Calculated properties

[PBEsol] Pt2Pd2Mg (Immm): bulk modulus = 191 GPa
[HSE06] Ti2PdAg (Fm-3m): lowest optical phonon at the zone centre (negative if imaginary) = 85.83 cm⁻¹
[PBEsol] RaInO6I (P312), on the lattice of RaAlO6I: lowest optical phonon at the zone centre (negative if imaginary) = 46.29 cm⁻¹, mean electronic relative permittivity = 3.526, long-wavelength refractive index (mean over directions) = 1.878, birefringence (extraordinary less ordinary index) = -0.023
[PBEsol] RuIr5 (Cmmm), +2% biaxial strain in the (001) plane: volume = 14.3 Å³ per atom
[PET-OMAD-S (machine-learned potential)] Zn3AsBr3 (Pm): highest zone-centre vibration of the computed cell = 301.7 cm⁻¹
[PBEsol] NaPt2Te3 (R-3m) (remark: doubtful: the gap is so narrow that the bands may be crossed or inverted): calculated band gap = 0.13 eV
[r²SCAN] Cd2Hg2ZnS5 (R3m), -1.5% biaxial strain in the (0001) plane: volume = 24.0 Å³ per atom
[HISS] NiPd2Zn (Fm-3m): lowest optical phonon at the zone centre (negative if imaginary) = 172.7 cm⁻¹
[r²SCAN] Cu2Au3Sn (C2/m) (remark: doubtful: it relaxed to a cell whose proportions differ from the given one's by over 8%): volume = 16.6 Å³ per atom
[PBEsol] Pt3Au2 (P-3m1), +1% biaxial strain in the (11-20) plane (remark: without LO-TO splitting): highest zone-center phonon = 157 cm⁻¹
[PBEsol] Ca2SnTe3 (P-3m1) (remark: without LO-TO splitting): highest zone-center phonon = 214 cm⁻¹
[DSH] Lu2ScBiO6 (R3): calculated smallest direct gap = 4.834 eV
[HSE06] TiMoRu2 (Cmcm), on the lattice of TiTaRu2: calculated band gap = 0.00 eV
[r2SCAN+D3(BJ)-ATM] FrK3I4 (Cmmm): formation energy = -1.88 eV per atom
[optB88-vdW] TiF2 (R3m): volume = 11.6 Å³ per atom; vs measured: TiF2 (Fm-3m): volume 11.42 Å³/atom (diffraction)
[PBEsol] MgCdZn4Se2Te4 (C222), +3.6% shear strain between [100] and [010]: lowest optical phonon at the zone centre (negative if imaginary) = 40.08 cm⁻¹
[r²SCAN] ScIn2Al (I-4m2): volume = 21.2 Å³ per atom
[r²SCAN] Ba2TiMnO6 (Fm-3m) (remark: not the ground state): formation energy = -2.96 eV per atom
[PBEsol] Y2CS (R3m): shear modulus (Hill average) = 65.98 GPa, Young's modulus (Hill average) = 165.2 GPa, elastic constant C11 = 203.9 GPa, elastic constant C12 = 69.69 GPa, elastic constant C13 = 51.81 GPa
[HSE06] CdZn2Se3 (Cc): mean distance from Se to its 4 nearest neighbours = 2.533 Å
[LDA] InAl2GaSb4 (I-4): electron effective mass = 0.05 electron masses
[LDA] LaRhAl5 (P4/mmm): density of states within about 0.2 eV of the Fermi level = 0.252 states/eV per atom
[r²SCAN] HfPtSe3Te (P3m1), -0.75% biaxial strain in the (0001) plane: calculated smallest direct gap = 1.030 eV
[WC] RuAg3 (P-6m2), on the lattice of RuRh3: density of states within about 0.2 eV of the Fermi level = 0.767 states/eV per atom, mean Fermi velocity = 4.272 10⁵ m/s, spin polarisation near the Fermi level = 5.25 %
[r2SCAN+D3(BJ)] Cs2NaZnF6 (Fm-3m), at 8 GPa (remark: doubtful: the average over energy may be far from the value at the Fermi level itself, and can even change the other way): density of states within about 0.2 eV of the Fermi level = 0.896 states/eV per atom
[PBEsol+SOC] Zr2Pt2Se7Te (P3m1): density of states within about 0.4 eV of the Fermi level = 0.279 states/eV per atom
[PBEsol+D3(BJ)] Ca6CuAu2Bi3 (Immm): highest zone-centre vibration of the computed cell = 217.8 cm⁻¹
[HISS] SrIrRhSe6 (P312) (remark: without LO-TO splitting): highest zone-center phonon = 227 cm⁻¹
[PBEsol] Li2TlSbO4 (I-42m), on the lattice of Li2TlAsO4: static dielectric constant = 14.2
[PBE0] CuAgCoBr4 (I-4): magnetic moment = 0.43 μB per atom
[r2SCAN+D3(BJ)] V4IBr7 (P3m1) (remark: not the ground state): density = 4.635 g/cm³, mean distance to the nearest neighbour = 2.653 Å, lattice constant a = 7.670 Å, lattice constant c = 6.260 Å, mean distance from I to its 3 nearest neighbours = 2.804 Å, mean distance from Br to its 3 nearest neighbours = 2.644 Å
[optB86b-vdW] L12 Pt3Al: volume = 14.8 Å³ per atom